DFT results

formula & symmetry & case & functional & remark & result & experiment \\
\hline
VCrPt4 & Pmmm & +3% uniaxial strain along [010] & SevenNet-l3i5 (machine-learned potential) & without LO-TO splitting & highest phonon wavenumber at q = 0 (without LO–TO splitting) 225 cm⁻¹ & - \\
orthorhombic SnPb$_3$STe$_3$ & Pmm2 & - & DFT-HSE06 & - & heat of formation -0.4 eV atom⁻¹ & - \\
monoclinic Zr$_2$VCN$_2$ & Cm & - & PET-OMat-S (machine-learned potential) & - & compression modulus 219 GPa & - \\
hexagonal MoN$_2$ & P$\bar{6}$m2 & - & PBEsol+DMFT & - & maximum dynamically screened moment of a d shell in the paramagnetic state 0.034 Bohr magnetons; highest instantaneous on-site magnetic moment of the d electrons 1.664 Bohr magnetons & - \\
B19 WIr & Pmma & -1.5% (100) biaxial strain & DFT-HSE06 & - & N(E) within ~0.2 eV of E$_F$ 0.471 states/eV per atom; average Fermi velocity 6.706 10⁵ m/s; elastic strain energy 15.86 meV per atom; mean in-plane stress (negative in compression) -12.09 GPa & - \\
chalcopyrite CuGaTe2 & I-42d & +3% uniaxial strain along [110] & PBEsol+D3(BJ) & - & elastic strain energy 5.134 meV per atom; applied uniaxial stress (σ > 0 for tension) 2.119 GPa & - \\
monoclinic ordered In$_{0.5}$Al$_{0.5}$Cl$_3$ & C2 & +0.5% (001) biaxial strain & vdW-DF-cx & - & elastic strain energy 0.287 meV per atom; mean in-plane stress (negative in compression) 0.363 GPa & - \\
trigonal GeSn$_2$S$_5$Se & P3m1 & - & r2SCAN+D3(BJ) & - & lowest optical phonon frequency at Γ (imaginary shown as negative) 22.19 cm⁻¹ & - \\
cubic FeSi & Pm$\bar{3}$m & 9 GPa & DFT-PBEsol & without LO-TO splitting & highest phonon wavenumber at q = 0 (without LO–TO splitting) 359 cm⁻¹ & FeSi (cubic B20, P213) at ambient pressure: highest zone-centre phonon = 454 cm⁻¹ (single crystal, 4 K, far-infrared reflectivity) \\
rhombohedral CuNiSn$_4$ & R$\bar{3}$m & - & optPBE-vdW & - & heat of formation 0.0 eV atom⁻¹ & - \\
monoclinic ordered Sc$_{0.5}$In$_{0.25}$Al$_{0.25}$N & P2/m & - & DFT-PBEsol & - & G$_{VRH}$ 131.5 GPa; VRH Young's modulus 327.0 GPa; Hill-averaged Poisson ratio 0.243; speed of sound (longitudinal, polycrystalline) 8.392 km/s; isotropic aggregate V$_S$ 4.887 km/s & - \\
Au2SbTe & Cm & - & DFT-r2SCAN & - & N(E) within ~0.4 eV of E$_F$ 0.423 states/eV per atom & - \\
rhombohedral Na$_2$TaBiO$_6$ & R3 & -1.6% (10$\bar{1}$0) biaxial strain & DFT-PBEsol & without LO-TO splitting & highest phonon wavenumber at q = 0 (without LO–TO splitting) 821 cm⁻¹ & - \\
SrZnO2 & R-3m & +2.4% biaxial strain in the (0001) plane & DFT-HSE06 & - & perpendicular strain ε$_⊥$ along the (0001) normal -1.131 % & - \\
Cr5MoSi2 & P-4m2 & - & DFT-r2SCAN & - & heat of formation -0.1 eV atom⁻¹ & - \\
orthorhombic YSeF & Pnma & - & DFT-r2SCAN & doubtful & heat of formation -3.2 eV atom⁻¹ & - \\